DFT results

KNaTa₂O₆ in #123 / DFT-r2SCAN / elastic constant C33: 472.1 GPa / elastic constant C44: 90.11 GPa
wurtzite MgS in P63mc / DFT-PBE / elastic constant C33: 80.56 GPa / elastic constant C44: 18.72 GPa / Poisson's ratio (Hill average): 0.344 / longitudinal speed of sound in a polycrystal: 6.344 km/s / transverse speed of sound in a polycrystal: 3.096 km/s / elastic Debye temperature: 363.9 K
alpha-alane (AlH₃) / DFT (LDA) / elastic constant C33: 121.1 GPa / elastic constant C44: 59.53 GPa
InAlO3 in R-3c / DFT-PBEsol / elastic constant C33: 304.4 GPa / elastic constant C44: 93.04 GPa / Poisson's ratio (Hill average): 0.328 / longitudinal speed of sound in a polycrystal: 6.867 km/s / transverse speed of sound in a polycrystal: 3.474 km/s / elastic Debye temperature: 539.0 K
WMoTe₄ in #187 / rev-vdW-DF2 / elastic constant C33: 46.76 GPa / elastic constant C44: 20.83 GPa / Poisson's ratio (Hill average): 0.185
Cs₂NaBr₃ in #164 / DFT-PBEsol / elastic constant C33: 24.10 GPa / elastic constant C44: 11.00 GPa
Ga₂PAs in #156 / DFT-PBE / elastic constant C33: 154.7 GPa / elastic constant C44: 36.70 GPa / Poisson's ratio (Hill average): 0.230 / Vickers hardness (empirical estimate): 6.769 GPa / longitudinal speed of sound in a polycrystal: 5.286 km/s / transverse speed of sound in a polycrystal: 3.128 km/s
NbAs in P-6m2 / DFT-PBE / elastic constant C33: 327.8 GPa / elastic constant C44: 165.4 GPa
BaSrNb₂O₆ in #123 / DFT-PBE / elastic constant C33: 319.2 GPa / elastic constant C44: 68.93 GPa
trigonal Te in #152 / DFT-r2SCAN (remark: doubtful: it relaxed to a cell whose proportions differ from the given one's by over 8%) / elastic constant C33: 59.46 GPa / elastic constant C44: 23.13 GPa / Poisson's ratio (Hill average): 0.221 / longitudinal speed of sound in a polycrystal: 2.283 km/s / transverse speed of sound in a polycrystal: 1.366 km/s / elastic Debye temperature: 135.8 K; vs experimental value: C33 = 70.8 GPa (trigonal, single crystal, 298 K), C44 = 31 GPa, Poisson's ratio = 0.33 (hexagonal), longitudinal speed of sound = 2610 m/s (hexagonal, 293 K), transverse speed of sound = 1.41 km/s (polycrystal, 98% dense, ultrasonic pulse-echo), Debye temperature = 153.15 K
Mg₂SSe in #115 / AM05 / elastic constant C33: 62.95 GPa / elastic constant C44: 25.40 GPa / Poisson's ratio (Hill average): 0.348 / longitudinal speed of sound in a polycrystal: 5.235 km/s / transverse speed of sound in a polycrystal: 2.528 km/s / elastic Debye temperature: 291.2 K
NbPb2 in P6222 / DFT-PBE / elastic constant C33: 202.8 GPa / elastic constant C44: 37.41 GPa / Poisson's ratio (Hill average): 0.277 / longitudinal speed of sound in a polycrystal: 3.474 km/s / transverse speed of sound in a polycrystal: 1.929 km/s / elastic Debye temperature: 222.7 K
defect chalcopyrite HgGa2S4 in I-4 / DFT-PBE / elastic constant C33: 55.06 GPa / elastic constant C44: 29.81 GPa / Poisson's ratio (Hill average): 0.258 / longitudinal speed of sound in a polycrystal: 3.719 km/s / transverse speed of sound in a polycrystal: 2.123 km/s / elastic Debye temperature: 244.6 K
Th₂AlH₄ in #140 / DFT-r2SCAN / elastic constant C33: 218.2 GPa / elastic constant C44: 67.40 GPa / Poisson's ratio (Hill average): 0.225 / longitudinal speed of sound in a polycrystal: 4.710 km/s / transverse speed of sound in a polycrystal: 2.804 km/s / elastic Debye temperature: 387.5 K
cassiterite (SnO₂), under 5 GPa / DFT-r2SCAN / elastic constant C33: 466.5 GPa / elastic constant C44: 103.4 GPa; vs experimental value: SnO2 (cassiterite (rutile structure), P42/mnm) at ambient pressure: C33 = 449.6 GPa (298 K), C44 = 103.1 GPa (298 K)
Sn₂SSe₃ in #156 / DFT (LDA) / elastic constant C33: 31.73 GPa / elastic constant C44: 11.78 GPa
Zn₃S₂Te in #156 / DFT (LDA) / elastic constant C33: 135.9 GPa / elastic constant C44: 26.63 GPa / Poisson's ratio (Hill average): 0.305 / longitudinal speed of sound in a polycrystal: 4.745 km/s / transverse speed of sound in a polycrystal: 2.514 km/s / elastic Debye temperature: 301.7 K
Mg₃SSe₂ in #119 / optB88-vdW / elastic constant C33: 62.92 GPa / elastic constant C44: 25.98 GPa / Poisson's ratio (Hill average): 0.341 / longitudinal speed of sound in a polycrystal: 5.123 km/s / transverse speed of sound in a polycrystal: 2.519 km/s / elastic Debye temperature: 285.0 K
wurtzite CdTe / revPBE+D3 / elastic constant C33: 62.09 GPa / elastic constant C44: 9.17 GPa / Poisson's ratio (Hill average): 0.380 / longitudinal speed of sound in a polycrystal: 3.009 km/s / transverse speed of sound in a polycrystal: 1.323 km/s / elastic Debye temperature: 137.1 K; vs experimental value: CdTe (F-43m): Poisson's ratio = 0.4, Debye temperature = 162.7 K (single crystal, from elastic constants); CdTe (zincblende, F-43m): longitudinal speed of sound = 3.4 km/s (300 K), transverse speed of sound = 1.7 km/s (300 K)
WTaS₃Se in #156 / PBE+D3(BJ) / elastic constant C33: 70.59 GPa / elastic constant C44: 14.41 GPa / Poisson's ratio (Hill average): 0.239
rutile GeO₂ in #136 / DFT-PBE / elastic constant C33: 495.6 GPa / elastic constant C44: 130.2 GPa / Poisson's ratio (Hill average): 0.248 / longitudinal speed of sound in a polycrystal: 7.841 km/s / transverse speed of sound in a polycrystal: 4.538 km/s / elastic Debye temperature: 701.8 K; vs experimental value: C33 = 599.4 GPa (single crystal, ultrasonics), C44 = 161.5 GPa (rutile structure, 298 K), Poisson's ratio = 0.256 (rutile, 293 K, Hill average of single-crystal elastic constants, ultrasonic pulse), longitudinal speed of sound = 8.56 km/s (rutile, 298 K), transverse speed of sound = 4.9 km/s (rutile, 298 K), Debye temperature = 773.3 K (rutile, 293 K, from elastic constants, Hill average of single-crystal elastic constants, ultrasonic pulse)
wurtzite BP / DFT-PBEsol / elastic constant C33: 465.3 GPa / elastic constant C44: 133.9 GPa
CuIn₄ in #139 / DFT-PBE / elastic constant C33: 46.41 GPa / elastic constant C44: 0.43 GPa
GeSe₂ in #122 / DFT-PBEsol (remark: doubtful: it relaxed to a cell whose proportions differ from the given one's by over 8%) / elastic constant C33: 37.58 GPa / elastic constant C44: 20.45 GPa / Poisson's ratio (Hill average): 0.253 / longitudinal speed of sound in a polycrystal: 2.657 km/s / transverse speed of sound in a polycrystal: 1.529 km/s / elastic Debye temperature: 167.4 K